Calculated properties

Mo₂Se₃Te (C2/m, no. 12), sheet, 1L
functional: r²SCAN+D3(BJ)
remark: doubtful
electron affinity (EA): 4.18 eV

MnO₄Sb (P2/c, no. 13)
functional: PBEsol
ΔEf: -1.52 eV per atom

AuRhGeS4 (Imma)
functional: HSE06
volume per atom: 18.4 Å³/atom

PtS₃SeTi (P3m1, no. 156), phosphorus incorporated on the sulfur sublattice (P_S) (site 3 of 3), 1 of 12 replaced
functional: SG4
remark: doubtful: it includes the strain energy of another functional's geometry
substitutional energy: 1.60 eV

In₂Sb₄Se₄Te₅, sheet
functional: PBEsol
IP: 5.14 eV

Ag4Cu, (0001) film, about 11 Å thick ({111} on the underlying cubic axes), with Pd for the outermost Ag
functional: PBEsol
electronic density of states near the Fermi level (within about 0.2 eV): 0.493 states/eV per atom

Cd3HgS3Se (Cm), (010) surface, 6.3 Å film
functional: r²SCAN+D4
IP: 6.12 eV

ScZnCrO4 (Imma)
functional: PBEsol
largest local spin magnetic moment μ_spin: 2.414 μB

Mo4SSe3Te4 (P1), neutral Se-on-Te antisite (site 1 of 4), 24-atom cell, from the pure elements
functional: r²SCAN+rVV10
ΔEf: -0.66 eV

At₂Pb (P6₃mc, no. 186), sheet, 1L
functional: HSE06
IP: 6.32 eV

Ir₂Pt (Cmcm, no. 63)
functional: PBEsol
electronic density of states near the Fermi level (within about 0.4 eV): 1.168 states/eV per atom

AlCo₃Sc₂ (R-3m, no. 166)
functional: PBEsol+DMFT
largest long-lived d-shell local moment in the paramagnetic state: 0.252 μB
largest instantaneous d-electron local moment: 1.429 μB
ratio of the quasiparticle effective mass to the band mass: 1.368

AlBaCuZn (R3m, no. 160), germanium incorporated on the aluminum sublattice (Ge_Al), 1 of 8 replaced
functional: r²SCAN+SOC
electronic density of states near the Fermi level (within about 0.4 eV): 0.517 states/eV per atom

Zr5Sn3S (P63/mcm), neutral Sn interstitial, 36-atom cell, from the pure elements
functional: r2SCAN
ΔEf: 5.63 eV

Al₂Co₂IrNiTi₂ (P-4m2, no. 115)
functional: N12
calculated band gap: 0.00 eV

SrAgCrSe3 (P21/m), neutral Se-on-Ag antisite, 24-atom cell, from the pure elements
functional: r2SCAN
ΔEf: 1.54 eV

(001)-oriented Cu₆NiPt₅ surface (Immm, no. 71), t_film = 11.4 Å
functional: r2SCAN
electronic density of states near the Fermi level (within about 0.2 eV): 0.701 states/eV per atom
spin polarisation of the electronic states near the Fermi level: -34.62 %
largest local spin magnetic moment μ_spin: 0.732 μB

(11-20)-oriented GaHSiSr surface (P3m1, no. 156), t_film = 8.3 Å
functional: LDA
IP: 4.09 eV

MnNa₂O₄Sn (P2/m, no. 10), iron incorporated on the manganese sublattice (Fe_Mn), 1 of 4 replaced
functional: HSE06
electronic density of states near the Fermi level (within about 0.4 eV): 0.004 states/eV per atom
total spin magnetic moment of the cell: 19 μB
largest local spin magnetic moment μ_spin: 4.422 μB

(110)-oriented Mg₃Ni₄Sc surface (P4/mmm, no. 123), t_film = 6.5 Å
functional: r²SCAN+rVV10
surface energy per unit area: 1.61 J m⁻²

S₈Ti₃V (Immm, no. 71)
functional: HSE06
net magnetic moment μ: 0.08 μB/atom

NbS₆Te₂W₃ (Cm, no. 8), neutral missing sulfur atom (v_S) (site 4 of 6), 24-atom cell, chemical potentials of the pure elements
functional: MACE-MPA-0 (machine-learned potential)
remark: doubtful: it includes the strain energy of another functional's geometry
ΔEf: 3.24 eV

(100)-oriented Ga₅P₂Sb₃ surface (Imm2, no. 44), t_film = 6.2 Å
functional: HSE06
calculated smallest valence-to-conduction band gap at the same k-point: 0.874 eV
measured: GaP0.40Sb0.60 (alloy, zinc blende, F-43m): band gap = 1.04 eV (film, 300 K, spectroscopic ellipsometry)

MgO₈Pt₃ (R-3m, no. 166)
functional: MACE-MPA-0+D3(BJ) (machine-learned potential)
volume per atom: 11.5 Å³/atom